Computed values

With MS0, we obtain for In3GaSc2P6 in C222 a volume of 25.3 Å³ per atom. Experimentally, BaSe2 (C2/c) has a volume of 33.10 Å³/atom (diffraction). Calculations on barium diselenide (BaSe2) in C2/c with PET-OMAD-S+D3(BJ) (machine-learned potential) yield a volume of 29.7 Å³ per atom. Calculations on YTi2Ru3 in P4/mmm with GGA-PBEsol yield a volume of 15.6 Å³ per atom. As measured, YCd3 (Fm-3m) has a volume of 25.45 Å³/atom (diffraction). With GGA-PBEsol, we obtain for YCd3 in Immm a volume of 21.7 Å³ per atom. In experiments on MoGe2 (Pnma), the volume is 15.65 Å³/atom (diffraction). With PET-OMAD-S (machine-learned potential), we obtain for beta-MoGe2 in I4/mmm a volume of 14.8 Å³ per atom. With r²SCAN, we obtain for Ba4SiGe3N8 in P-4 a volume of 15.5 Å³ per atom. With r²SCAN, we obtain for Ta2NiSi2 in C2/m a volume of 13.9 Å³ per atom. Calculations on Li2BaSrSb2 in P-3m1 with r2SCAN+D3(BJ)-ATM yield a volume of 29.5 Å³ per atom. Calculations on Ti5AlPb2 in I4/mcm with r²SCAN yield a volume of 18.5 Å³ per atom. With r2SCAN+D3(BJ)-ATM, we obtain for ordered Hf1.5Zr0.5O in Imma a volume of 15.5 Å³ per atom. Calculations on Ti5Ge in Cmmm with r²SCAN yield a volume of 16.4 Å³ per atom. With r²SCAN, we obtain for La2MnGaO6 in R-3 a volume of 11.9 Å³ per atom. With MACE-MPA-0 (machine-learned potential), we obtain for Ba4O3 in P-43m a volume of 32.8 Å³ per atom. With Stillinger-Weber (force field), we obtain for Hg4SeTe2S in P1 a volume of 29.9 Å³ per atom. Calculations on Sc4Co5RhSn4 in Pm with PET-OMat-S (machine-learned potential) yield a volume of 17.0 Å³ per atom. With OFR2, we obtain for Cd2Sc3Ag in P4/mmm a volume of 20.7 Å³ per atom.